ZrSe3 (P21/m): theory against experiment

Band gap: calculated: r²SCAN 0.79 eV; r²SCANh, on the r²SCAN+rVV10 structure 1.10 eV; LAK 0.85 eV; GW (G0W0@r²SCAN) 1.30 eV; DD-r²SCANH with spin-orbit coupling, on the r²SCAN+rVV10 structure 1.07 eV; B3LYP, on the r²SCAN+rVV10 structure 1.46 eV; revTPSS 0.39 eV; HSE 1.04 eV; HSE12s 1.13 eV; r²SCAN+D4 0.70 eV; vdW-DF3-opt2 0.00 eV; GGA-PBE 0.43 eV; DFT-LDA 0.23 eV; r²SCANh 1.38 eV | expt.: 1.25 eV (optical gap, ZrSe3 type); 1.2 eV (optical gap, ZrSe3 type, optical absorption)
Highest zone-center phonon (calculated without LO-TO splitting): calculated: rVV10 273.4 cm⁻¹; GFN1-xTB (tight binding) 246.2 cm⁻¹; r²SCAN+D3(BJ) 303.9 cm⁻¹; r²SCAN+rVV10 302 cm⁻¹; HSE06+D3(BJ) 311 cm⁻¹ | expt.: 300 cm⁻¹ (monoclinic quasi-1D ZrSe3, Raman scattering); 302 cm⁻¹ (monoclinic quasi-1D ZrSe3, 300 K, Raman scattering)
Volume: calculated: GGA-PBEsol 23.42 Å³/atom; SCAN 24.7 Å³/atom; SCAN+rVV10 24.06 Å³/atom; PBE0 25.77 Å³/atom; OFR2 24.14 Å³/atom; optPBE-vdW 25.15 Å³/atom; DFT-LDA 22.31 Å³/atom; r²SCAN+D4 24.36 Å³/atom; r²SCAN 25.01 Å³/atom; HSE 25.38 Å³/atom; vdW-DF-C09 23.44 Å³/atom; HSEsol 23.78 Å³/atom; rev-vdW-DF2 23.85 Å³/atom; GGA-PBE 26.55 Å³/atom | expt.: 23.74 Å³/atom (diffraction); 23.89 Å³/atom (diffraction)
Lattice thermal conductivity at 300 K: calculated: r²SCAN+rVV10 4.4 W/(m K); Boltzmann equation in r²SCAN+rVV10 4.44 W/(m K) | expt.: 5.4 W/(m K) (thermal conductivity, polycrystal, 82% dense, 300 K, PPMS)